Simulation summary

crystal; symmetry; case; method; remark; top optical phonon [cm⁻¹]; observed
PbSrBiSbO6; F-43m; -; AM05; without LO-TO splitting; 718; -
Sc4NiPd2Zn; R-3m; -; HSE06; without LO-TO splitting; 248; -
CoPt2Zn; P4mm; -; PBEsol; without LO-TO splitting; 254; -
MgTl2CdF6; P4/mmm; -; PET-MAD-S 1.6 (machine-learned potential); without LO-TO splitting; 520; -
C52H46O4; P-1; 2 GPa; rVV10; without LO-TO splitting; 3186; -
Cs2CuIrCl6; Fm-3m; -; SevenNet-l3i5 (machine-learned potential); without LO-TO splitting; 264; -
Ti4CoZn3; P4/mmm; -; PBEsol; without LO-TO splitting; 296; -
MoMnAs; P4/nmm; -; PBEsol; "not the ground state; without LO-TO splitting"; 267; -
CrCo3; I4/mmm; -; SevenNet-0 (machine-learned potential); without LO-TO splitting; 224; -
Ti2IrRhCo2Al2; P-4m2; -; PET-OMat-S (machine-learned potential); without LO-TO splitting; 374; -
Ta3Mo5; Imm2; -; PBEsol; without LO-TO splitting; 251; -
AlSe; -; sheet; rev-vdW-DF2; without LO-TO splitting; 454; -
Ba2Pt3CuSn4; P-4m2; -; PBEsol; without LO-TO splitting; 176; -
Ge9Si; I-4; -; PET-OMAD-S (machine-learned potential); without LO-TO splitting; 370; -
Ti4AgAl5; P4/mmm; -; MACE-MPA-0 (machine-learned potential); without LO-TO splitting; 287; -
Ag2HgBr2I2; P1; -; PET-OMat-S (machine-learned potential); without LO-TO splitting; 132; -
CoAl2Sn2; C2/m; -; MACE-MPA-0 (machine-learned potential); without LO-TO splitting; 278; -
C7H10N2O2; P-1; 6 GPa; PET-MAD-S 1.6+D3(BJ) (machine-learned potential); without LO-TO splitting; 3277; -
Ca4CdPb2; R-3m; -; N12; without LO-TO splitting; 177; -
FeMn2TiO6; R3; -; PET-OMat-S (machine-learned potential); without LO-TO splitting; 637; -
SnZrBr6; C2/m; -; vdW-DF; without LO-TO splitting; 203; -
2H-germanium; -; -; GFN1-xTB (tight binding); without LO-TO splitting; 232; highest zone-centre phonon = 299 cm⁻¹ (4-layer polytype, powder, Raman)
C15H10O2; P-1; 1 GPa; rVV10; without LO-TO splitting; 3155; -
Au7Al; Fm-3m; -; PBEsol; without LO-TO splitting; 188; -